First-principles data

Ca₄I₅Cl₃ (#8) by r2SCAN+rVV10 -> volume per atom 36.1 A^3/atom
AlGeO₃ (#162) by LDA -> volume per atom 11.3 A^3/atom
Ti4AgZn (P4/mmm) by PET-OMat-S (machine-learned potential) -> volume per atom 16.8 A^3/atom
cubic trisodium antimonide, +1% [001] uniaxial strain by MACE-MPA-0 (machine-learned potential) -> volume per atom 26.3 A^3/atom [lab value: unstrained Na3Sb (P63/mmc): volume = 29.48 Å³/atom (diffraction)]